DFT results

At the DFT-HSE06 level, ZnO in R3m (-3% isotropic strain within the (101̄0) plane) shows a calculated E_g of 2.41 eV. As measured, unstrained ZnO (wurtzite, P63mc) has a band gap of 3.35 eV (300 K, direct). According to DFT-HSE06, Pt3Ag5 in Cmmm (+2.25% shear strain between [100] and [010]) has a calculated E_g of 0.00 eV. According to DFT-HSE06, In₆AlPSb₆ in Imm2 (cell parameters taken from Ga₆AlPSb₆) has a calculated E_g of 0.50 eV. According to HSE06+D3, delta-GaSe in P6₃mc (+2.4% shear, axes [112̄0] and [0001]) has a calculated E_g of 1.92 eV. Experimentally, GaSe (P63mc) has a band gap of 2.3 eV (film, 3 layers, 77 K, scanning tunnelling spectroscopy). At the B1WC level, KZn4As3 in P4/mmm shows a calculated E_g of 0.83 eV. At the DFT-HSE06 level, AsSbSTe₂ in Cm (cell parameters taken from InSbSTe₂) shows a calculated E_g of 0.00 eV. At the HSE12 level, CdP2 in Pna21 (+2% biaxial strain in the (100) plane) shows a calculated E_g of 2.28 eV. In the lab, unstrained CdP2 (P43212) shows a band gap of 2.06 eV (single crystal, 300 K). At the PBEsol+D3 level, C₃H₂₀N₄O₁₀ in Fmm2 (at 3 GPa) shows a calculated E_g of 5.46 eV. According to DFT (LDA), ZnHfF6 in P-31c has a calculated E_g of 5.92 eV. At the DFT-PBEsol level, Ca4V3O10 in I4/mmm (on the lattice of Sr4V3O10) shows a calculated E_g of 0.00 eV. According to LAK, Ti₆PtAl₂ in P6̄2m has a calculated E_g of 0.00 eV. At the r2SCANh level, tetragonal perovskite KNbO₃ shows a calculated E_g of 2.80 eV. At the PBEsol+DMFT level, MnRh₃O₈ in R3̄m shows a calculated E_g of 0.00 eV. At the GW (G₀W₀@PBEsol) level, B2 RuGa (+1.5% biaxial strain in (001), no Poisson relaxation) shows a calculated E_g of 0.00 eV. At the DFT-HSE06 level, MgCd₂Te₃ in C222 (13% unlike-species pairs, C222 ordering) shows a calculated E_g of 1.46 eV. According to HSE06+D3(BJ), TaSe₂ in Fmm2 (+2% isotropic strain within the (010) plane) has a calculated E_g of 0.00 eV. Measurements on unstrained TaSe2 (2H, P63/mmc) find a band gap of 0 eV (a metal, no gap).